First-principles data

Calculations on Ca2Ga2O5 (Ima2) (+2.4% uniaxial strain along [010]) with HSE yield an onset of strong absorption (10 per μm) of 5.478 eV, a reflectance at 589 nm of 8.907 %, a refractive index at 589 nm of 1.851, an extinction coefficient at 589 nm of 0.000, a refractive index at 193 nm of 2.161 and an extinction coefficient at 193 nm of 0.260.
With r²SCAN, we obtain for 27H-silicon carbide (P3m1) ((0001) biaxial strain, ε = +0.5%) a volume of 10.4 Å³/atom. In the lab, unstrained SiC (R3m) shows a volume of 10.34 Å³/atom (diffraction).
With WC, we obtain for hexagonal lithium iodate a calculated band gap of 3.33 eV. As measured, it has a band gap of 4.37 eV (298 K).
With r²SCAN, we obtain for α-nickel molybdate ((100) biaxial strain, ε = +0.8%) a calculated band gap of 2.29 eV. Measurements on unstrained NiMoO4 (monoclinic alpha-NiMoO4, C2/m) find a band gap of 2.35 eV (powder, UV-Vis absorption).